DFT results

According to DFT (PBE), CoAg in P$\bar{6}$m2 (remark: without LO-TO splitting) has a highest zone-center phonon of 210 cm⁻¹.
According to DFT (PBE), Sc$_2$SeTe$_2$ in P$\bar{6}$m2 has a theoretical band gap of 0.0 eV.
At the PET-OMat-S (machine-learned potential) level, the (111) surface of CaF2-type CoSi$_2$ (thickness t = 18.6 Å) shows a surface energy of 1.3 J/m².
According to PBE+D3(BJ), a $\mathrm{v_{S}}^{0}$ center (site 4 of 4) in W$_3$VS$_8$ in Pmm2 (simulation box of 24 atoms) (remark: doubtful) has a density of states within about 0.4 eV of the Fermi level of 0.273 states/eV per atom.
According to DFT (PBEsol), Pt$_2$SiGe in Pmc2$_1$ has a density of states within about 0.4 eV of the Fermi level of 0.268 states/eV per atom.
According to DFT (PBE), the (0001) surface of α-quartz GeO$_2$ in P3$_2$21 (thickness t = 7.6 Å) (remark: doubtful: it includes the strain energy of another functional's geometry) has a surface energy of 0.8 J/m².
According to GFN1-xTB (tight binding), ZrWS2 in Pmm2 (remark: doubtful: it relaxed to a cell whose proportions differ from the given one's by over 8%) has a density of states within about 0.4 eV of the Fermi level of 0.919 states/eV per atom.
At the PBE+D3(BJ) level, W4S5Te3 in Cm shows a formation energy of -0.6 eV per atom.
According to DFT (PBE), the (001) surface of orthorhombic Ta$_3$N$_5$ (thickness t = 15.5 Å) has a mean distance to the nearest neighbour of 1.978 Å, a distance between the film's outermost nuclei of 14.33 Å and a shortest distance between two atoms of 1.857 Å.
At the HSE06 hybrid DFT level, the (0001) surface of hexagonal Na3Bi in P63/mmc (11.2 Å film) (remark: doubtful: the k-mesh, or the interpolation on it, may be too coarse) shows a work function of 3.9 eV.
According to HSE06@PBE, a $\mathrm{Rb_{Cs}}^{0}$ center in CsRbSnBr$_6$ in F$\bar{4}$3m (simulation box of 36 atoms) has a theoretical gap between filled and empty levels of 2.294 eV.
At the DFT (PBE) level, the (001) surface of orthorhombic NiSi in Pnma (thickness t = 11.3 Å) shows a mean distance to the nearest neighbour of 2.285 Å, a distance between the film's outermost nuclei of 9.954 Å and a shortest distance between two atoms of 2.261 Å.
At the DFT (PBE) level, Al$_6$As$_3$SbP$_2$ in Cm (remark: doubtful) shows a hole mass (harmonic mean over directions) of 0.285 m_e.
According to r2SCAN meta-GGA, a $\mathrm{V_{O}}^{0}$ center (site 1 of 4) in HfSn$_3$O$_8$ in Pmmm (simulation box of 24 atoms) has a mean outward shift of the defect site's first shell of neighbours of -0.025 Å and a largest shift of a host atom of 0.177 Å.
At the DFT-LDA level, the (11$\bar{2}$0) surface of NaMoO$_2$ in R$\bar{3}$m (thickness t = 5.6 Å) (remark: doubtful: it includes the strain energy of another functional's geometry) shows a surface energy of 1.3 J/m².
At the DFT-LDA level, the (100) surface of AuSn$_2$ in Pbca (thickness t = 10.4 Å) (remark: doubtful: it includes the strain energy of another functional's geometry) shows a surface energy of 0.8 J/m².
According to HSE06 hybrid DFT, the (11$\bar{2}$0) surface of In$_2$NP in P3m1 (thickness t = 5.8 Å) has an electron affinity of 4.4 eV.
According to DFT (PBEsol), MnFePdNi in P4mm has a density of states within about 0.2 eV of the Fermi level of 0.728 states/eV per atom, a mean Fermi velocity of 3.462 10⁵ m/s, a spin polarisation near the Fermi level of -50.41 %, a shear modulus (Hill average) of 76.83 GPa, a Young's modulus (Hill average) of 201.4 GPa and an elastic constant C11 of 295.8 GPa.
According to WC, the (001) surface of rock-salt InN in Fm-3m (4.7 Å film) (remark: doubtful: it includes the strain energy of another functional's geometry) has a surface energy of 0.9 J/m².
At the r2SCAN meta-GGA level, the (11$\bar{2}$0) surface of CaEu in P$\bar{6}$m2 (thickness t = 11.7 Å) shows a work function of 2.5 eV.
At the PET-MAD-S 1.6+D3(BJ) (machine-learned potential) level, K2GeF6 in P-3m1 shows a volume of 14 Å³ per atom. Experiment gives it a volume of 14.13 Å³/atom (diffraction).
According to rev-vdW-DF2, a $\mathrm{O_{i}}^{0}$ center in hexagonal LaCl$_3$ (supercell of 24 atoms, under lanthanum-rich conditions) (remark: doubtful: it includes the strain energy of another functional's geometry) has a formation energy of 0.4 eV.
According to DFT (PBEsol), a slab model of the (110) surface of BeOs$_2$Si (approximately 8 Å thick, indexed in the ordered unit cell, with V on the outermost Be sites) has a density of states within about 0.2 eV of the Fermi level of 0.697 states/eV per atom.
According to DFT (PBEsol), PtHg$_4$ in Im$\bar{3}$m has a lattice constant a of 6.245 Å. Experiment gives it a = 6.18 Å.
At the r2SCAN meta-GGA level, a neutral N-on-C antisite in TaWCN in Pmm2 (32-atom cell) shows a density of states within about 0.4 eV of the Fermi level of 0.074 states/eV per atom.
According to DFT (PBE), SiO$_2$ in Cm has a theoretical widest gap near the Fermi level of 5.511 eV and a theoretical gap between filled and empty levels of 5.511 eV. Measurements on SiO2 (amorphous) find a band gap of 9.1 eV.
According to PBE+D3(BJ), a free-standing 2D crystal of MoReS$_2$Se$_2$ in Cm (1 ML) has a mean distance to the nearest neighbour of 2.431 Å, a height between the outermost atoms of 3.453 Å, a lattice constant a of 3.151 Å and a lattice constant b of 5.588 Å.
At the r²SCAN+rVV10 level, B1 MgO (remark: doubtful: it includes the strain energy of another functional's geometry) shows a formation energy of -3.1 eV per atom. In experiments on MgO (Fm-3m), the formation enthalpy is -3.11 eV/atom (298 K).
At the r2SCAN meta-GGA level, a $\mathrm{C_{i}}^{0}$ center in WMo$_3$N$_2$ in Pmm2 (simulation box of 24 atoms) shows a density of states within about 0.4 eV of the Fermi level of 0.501 states/eV per atom.
At the revTPSS level, Ni$_4$GeSi$_3$ in R3 shows a density of states within about 0.4 eV of the Fermi level of 0.381 states/eV per atom.
At the DFT (PBE) level, RuIr in R$\bar{3}$m shows a volume of 14 Å³ per atom.
At the SevenNet-l3i5 (machine-learned potential) level, a $\mathrm{S_{W}}^{0}$ center in WTaS$_3$Se in P3m1 (24-atom cell, chemical potentials of the pure elements) (remark: doubtful: it includes the strain energy of another functional's geometry) shows a formation energy of 5.4 eV.